Simulation summary

formula & system & method & volume [Å³/atom] & experiment \\
\hline
tetragonal zinc phosphide & -1% biaxial strain parallel to (001) & PET-OMAD-S+D3(BJ) (machine-learned potential) & 17.1 & unstrained Zn3P2 (P42/nmc): volume = 18.59 Å³/atom (diffraction) \\